crystal  space group  case  method  remark  result  expt.
SrCaSn₂O₆  Imm2  -  PBE+U  -  softest optical mode frequency at q = 0 (negative if unstable) -80.48 1/cm  -
Li₂GaAlGe₂  R3m  -  GGA-PBE  without LO-TO splitting  top zone-centre optical mode 360 1/cm  -
CdHgSTe  R3m  at 1.5 GPa  r²SCAN  -  softest optical mode frequency at q = 0 (negative if unstable) 18.54 1/cm  -
K₂TaNbO₆  Fm3̄m  -  r²SCAN  -  relative energy vs. the P4mm polymorph 2.59 meV/atom  -
Sn₂GeSiO₈  Cmmm  +1.5% uniaxial strain along [010]  HSE06@PBE  -  theoretical energy gap 3.19 eV  -
TiCoSi  P-62m  -  GGA-PBEsol  -  DOS within ~0.2 eV of EF 0.722 states/eV per atom  -
In₄SiO₈  C2/m  at 1.5 GPa  GGA-PBEsol  -  cell volume per atom 12.6 Å^3/atom  -
Ge₃Si₃N₈  C2  -  HSE06@PBE  -  theoretical minimum direct band gap 4.615 eV  -
Ruddlesden–Popper potassium tetrafluoronickelate(II)  -  -  PBE+U  -  cell volume per atom 15.6 Å^3/atom  volume = 14.99 Å³/atom (diffraction)
α-cristobalite SiO2  P41212  +1.2% biaxial strain in the (001) plane  GGA-PBEsol  -  low-frequency dielectric constant 4.0  unstrained SiO2 (cristobalite, P41212): static permittivity = 3.81 (ceramic, microwave frequency)
CaPbTi₂O₆  I4mm  -  mBJ  -  theoretical minimum direct band gap 3.319 eV  -
TaMo₃C₄  Pm3̄m  -  SevenNet-0 (machine-learned potential)  -  VRH shear modulus G 50.10 GPa; Young's modulus E in the Hill approximation 142.5 GPa; C11 428.9 GPa; C12 245.8 GPa; C44 32.66 GPa; νH 0.423  -